Simulation summary

Crystal & Space group & System & experiment & Method & Result \\
\hline
CrLiS2 & C2/m, #12 & under biaxial strain of +1.6% in the (001) plane, other dimensions fixed & unstrained CrLiS2 (P-3m1): ordered moment = 2.26 μB (powder, for Cr, neutron diffraction) & r²SCAN & maximum site-projected spin moment 2.896 μB \\
h-Al2Ti & - & under biaxial strain of -3.6% in the (001) plane, other dimensions fixed & - & GGA-PBE & mean NN distance 2.656 Å; distance from titanium to the closest atom in its first coordination shell 2.645 Å; maximum first-shell bond length around titanium 2.881 Å \\
Al4Sb3As & P-43m & - & - & PBE+SOC & average electron effective mass 0.17 m_0 \\
MoWSe2Te2 & P-6m2, #187 & - & - & PBEsol+D3(BJ) & calculated bandgap energy 0.56 eV \\